Simulation summary

* orthorhombic MoWC in P21212, no. 18: PBEsol calculated VBM–CBM gap 0.0 eV
* (010)-oriented monoclinic Sn2Si3CGe4 surface in Cm, no. 8, 5.8-Å-thick slab: PBE workfunction 4.4 eV
* fcc silver: SCC-DFTB (tight binding) atomic volume 19 Å³ per atom; vs lab value: volume = 16.87 Å³/atom (diffraction)
* In3Sr in P63/mmc: PET-OMAD-S (machine-learned potential) atomic volume 28 Å³ per atom
* orthorhombic AlAg in Pmmn, no. 59, neutral interstitial hydrogen atom, -1.2% biaxial (010) strain, 32-atom supercell, Ag-rich conditions: MACE-MPA-0 (machine-learned potential) formation energy E_f 0.6 eV
* (100)-oriented tetragonal NiCoFe surface in I4mm, no. 107, 4.9-Å-thick slab: EAM (force field) surface energy per unit area 2.0 J/m^2
* MoTaSe4, 2D sheet: PBEsol workfunction 5.5 eV
* rhombohedral MgCa3LiB3N6 in R-3m, no. 166: LDA (remark: doubtful: it includes the strain energy of another functional's geometry) mixing energy relative to LiCa4B3N6 and LiMg4B3N6 in the Im-3m structure -8.236 meV/atom
* SbAsN2, sheet: SCAN IP 5.1 eV
* rhombohedral zinc silicon nitride (ZnSiN2) in R3m, no. 160, carbon on the nitrogen site (next to 1 Si), site fraction 1/14: LDA (remark: doubtful: the moment doesn't fit the electron count, so bands are partly filled on this k-mesh) calculated width of the largest electronic gap close to E_F 0.476 eV, calculated ε(lowest unoccupied) − ε(highest occupied) 0.000 eV
* (110)-oriented tetragonal CuAsN2 surface in I-42d, no. 122, 9.6-Å-thick slab: HSE06 calculated direct band gap 0.687 eV
* monoclinic AlInSc4N6 in Cm, no. 8, cadmium on the scandium site (site 4 of 4), 12.5% Cd-doped: LDA calculated width of the largest electronic gap close to E_F 1.267 eV, calculated ε(lowest unoccupied) − ε(highest occupied) 0.000 eV
* rhombohedral scandium aluminate (ScAlO3) in R3c, no. 161, neutral missing oxygen atom, 40-atom cell, chemical potentials of the pure elements: MACE-MPA-0+D3(BJ) (machine-learned potential) formation energy E_f 6.6 eV
* rhombohedral Nb2CO in R-3m, no. 166, neutral missing carbon atom, 28-atom supercell: PBE near-Fermi-level density of states (DOS, window half-width ≈ 0.4 eV) 0.276 states/eV per atom
* platinum (Pt), slab cut parallel to the (001) plane, roughly 10 Å in thickness, outermost Pt sites occupied by Rh: PBE workfunction 5.2 eV
* monoclinic Cs2Ge2Cl3Br3 in Cm, no. 8: PET-OMat-S+D3(BJ) (machine-learned potential) atomic volume 34 Å³ per atom
* trigonal Al3CuNi in P-3m1, no. 164: SevenNet-l3i5 (machine-learned potential) bulk modulus 131 GPa
* cubic Co2Hf in Fd-3m, no. 227, neutral interstitial nitrogen atom, 24-atom supercell: PBEsol near-Fermi-level density of states (DOS, window half-width ≈ 0.4 eV) 1.128 states/eV per atom
* rhombohedral AgCu3SO in R3m, no. 160: PBE (remark: doubtful: the cell and its end members may not have kept one structure) mixing energy relative to Ag4SO and Cu4SO in the P-43m structure -25.45 meV/atom
* tetragonal NiCoIrSi6 in I4mm, no. 107: PBEsol atomic volume 14 Å³ per atom
* Ca3GeO in Imma: PBEsol calculated ε(lowest unoccupied) − ε(highest occupied) 0.052 eV
* rock-salt titanium nitride, neutral missing titanium atom, supercell of 32 atoms, under nitrogen-rich conditions: r2SCAN (remark: doubtful: it includes the strain energy of another functional's geometry) formation energy E_f -0.7 eV
* monoclinic Ta2YLaO8 in P2, no. 3, niobium on the tantalum site (site 1 of 2), site fraction 1/4: PBEsol a-axis lattice constant 5.195 Å, cell parameter along the b axis 5.546 Å, unit-cell parameter c 5.379 Å, mean dopant–neighbour distance over the 6 closest atoms 2.024 Å, lattice volume change on a per-atom basis -0.189 %
* Bi2Sb2SeTe5, 2D sheet: LDA EA 4.7 eV
* Li3Ag in P63/mmc, (0001) surface, 4.6 Å film: RPBE (remark: doubtful: it includes the strain energy of another functional's geometry) surface energy per unit area 0.6 J/m^2
* Rh in Fm-3m, (001) surface, 20.9 Å film: PET-MAD-S 1.6 (machine-learned potential) surface energy per unit area 2.6 J/m^2
* rhombohedral TiHfC in R3m, no. 160: SevenNet-0 (machine-learned potential) C44 21.30 GPa, ν_H 0.346, polycrystalline longitudinal sound velocity 4.606 km/s, speed of sound (shear waves, polycrystal) 2.236 km/s, θ_D from elastic constants 301.9 K
* monoclinic Co4Pt2PdNiO8 in C2/m, no. 12: PBE (remark: doubtful) magnetic moment per atom 0.0 Bohr magnetons per atom
* CaCu2O3 in Pmmn, Li substituting for Cu, 1 in 8: PBE+D3(BJ) (remark: doubtful: it includes the strain energy of another functional's geometry) ΔE_sub -2.4 eV
* vanadium dioxide(R), (001) surface, 5.6-Å-thick slab: r2SCAN near-Fermi-level density of states (DOS, window half-width ≈ 0.2 eV) 0.384 states/eV per atom, near-E_F spin polarization 100 %, highest spin magnetic moment among all atomic sites 1.144 Bohr magnetons
* rhombohedral carbon (C) in R-3, no. 148, (10-11) surface, 10.2 Å thick hydrogen-passivated film: PET-MAD-S 1.6 (machine-learned potential) surface energy referenced to the bulk and molecular H2 -1.674 J/m^2
* NbWMo2Se8 in P-6m2: GFN1-xTB (tight binding) (remark: doubtful: it relaxed to a cell whose proportions differ from the given one's by over 8%) near-Fermi-level density of states (DOS, window half-width ≈ 0.4 eV) 0.338 states/eV per atom